r2SCAN gives Zn5Se3STe (Cm) (+1% equibiaxial strain in (001)) a volume of 23.3 Å³ per atom.
SevenNet-0 (machine-learned potential) gives SrPdAu4 (F-43m) a volume of 20.9 Å³ per atom.
OFR2 gives Ni3AuIn8 (Pm-3m) a volume of 20.2 Å³ per atom.
r2SCAN+SOC gives W2NbCN2 (Imm2) a volume of 11.2 Å³ per atom.
PBE0+SOC predicts that RbIn4I5 (I4/m) (+1.5% biaxial strain in the (001) plane) has a volume of 46.2 Å³ per atom.
HISS gives Zr4V2C3 (P31m) a volume of 14.7 Å³ per atom.
r2SCAN predicts that rock salt indium monotelluride has a volume of 30.2 Å³ per atom. Measurements on it find a volume of 29.22 Å³/atom (diffraction).
MS-B86bl gives SbNbO4 (I41/a) a volume of 12.9 Å³ per atom. When SbNbO4 (Pna21) is measured, the volume is 13.47 Å³/atom (diffraction).
OFR2 predicts that SrSbBiO6 (P312) (under uniaxial strain of -1.5% in the [11-20] direction) has a volume of 15.2 Å³ per atom.
HSE06 predicts that LaAg2Al2 (I4/mmm) (at a pressure of 6 GPa) has a volume of 20.2 Å³ per atom.
r2SCAN predicts that SrPb4SeS4 (Imm2) has a volume of 27.5 Å³ per atom.
r2SCAN+rVV10 gives α′-CoFe a volume of 11.3 Å³ per atom. In experiments on it, the volume is 11.66 Å³/atom (diffraction).